compound, symmetry, system, lab value, theory, remark, result
Cd₂SeTe, Amm2, -, -, PBE, -, calculated band gap 0.00 eV
CoAgAlSb, Pmn2₁, -, -, PET-OMat-S (machine-learned potential), -, formation energy 0.03 eV/atom
Ir₂ZnB₂, I4/mmm, -2.4% biaxial strain in the (001) plane, -, WC, -, calculated band gap 0.00 eV
ZnSiO3, Ibam, -2.25% biaxial strain in the (001) plane, unstrained ZnSiO3 (C2/c): volume 11.05 Å³/atom (diffraction), PBE, -, volume 14.0 Å³/atom
CuPt-ordered In2PAs, R3m, -, -, r2SCAN+D3(BJ), -, calculated smallest direct gap 0.562 eV
Sr₂HfSnO₆, C2/m, -, -, PBE, -, shear modulus (Hill average) 75.09 GPa; Young's modulus (Hill average) 192.6 GPa; Poisson's ratio (Hill average) 0.282; longitudinal speed of sound in a polycrystal 6.059 km/s; transverse speed of sound in a polycrystal 3.337 km/s
beta-germanium nitride, P6₃/m, -1.5% uniaxial strain along [1-100], -, HSE06@PBE, -, calculated smallest direct gap 3.701 eV
Ru₂IrCuAl₄, Pmmm, -, -, PBE, -, volume 13.5 Å³/atom
iron selenide (FeSe), -, "free-standing 2D crystal, +1% biaxial strain in its plane", -, PBEsol, doubtful; without LO-TO splitting, highest zone-center phonon 341 cm-1
Ga₂SSe₂, P3m1, at 3 GPa, -, PBE+D3(BJ), -, density of states within about 0.2 eV of the Fermi level 0.264 states/eV per atom
GeSi3, P3m1, +2.4% biaxial strain in the (0001) plane, -, PW91, -, calculated band gap 0.25 eV
β-silicon nitride, -, -0.8% biaxial strain in the (0001) plane, -, PBEsol, -, "energy relative to the unstrained cell 2.300 meV/atom; mean in-plane stress, positive in tension -4.456 GPa"
LaYTe₆, Amm2, +0.8% biaxial strain in the (001) plane, -, PBE+D3(BJ), -, lattice constant a 4.354 Å; lattice constant b 4.352 Å; lattice constant c 25.51 Å; density 6.825 g/cm³; mean distance to the nearest neighbour 3.137 Å; shortest distance from La to its first shell of neighbours 3.233 Å
Sc3AlN4, Cmmm, +1.6% biaxial strain in the (001) plane, -, PBEsol, without LO-TO splitting, highest zone-center phonon 673 cm-1
Zn5S2Te3, R3m, -2.25% uniaxial strain along [1-100], -, PET-OMAD-S (machine-learned potential), -, volume 24.1 Å³/atom
hexagonal molybdenum phosphide, -, +0.8% uniaxial strain along [0001], unstrained MoP (P-6m2): volume 14.35 Å³/atom (diffraction), r2SCAN, -, volume 14.5 Å³/atom
AuAgSn₂, P3m1, -, -, PBEsol, -, formation energy -0.06 eV/atom
PtCo2Ni, P3m1, -, -, PBEsol, -, lattice constant a 2.596 Å; lattice constant c 8.136 Å; density 12.99 g/cm³; mean distance to the nearest neighbour 2.455 Å; shortest distance from Ni to its first shell of neighbours 2.430 Å; longest distance from Ni to its first shell of neighbours 2.657 Å
Ta₂Nb₃N₅, P-6m2, -, -, PBE, -, bulk modulus 323 GPa
SnSi₄C₅, P3m1, "+1.5% biaxial strain in the (0001) plane, other dimensions held", -, r2SCAN, -, hole mass (harmonic mean over directions) 0.587 m_e
Cd₂Zn₃S₃Se₂, R3m, -, -, Stillinger-Weber (force field), -, volume 22.9 Å³/atom
CuPF₄, R-3m, -, -, LDA, -, volume 11.2 Å³/atom
sodium cobalt oxide (NaCoO₂), Pmmn, -, -, LDA+U, doubtful, largest spin moment on one atom 1.863 μB
ZrTaAlC, P-3m1, -, -, r2SCAN, -, volume 15.7 Å³/atom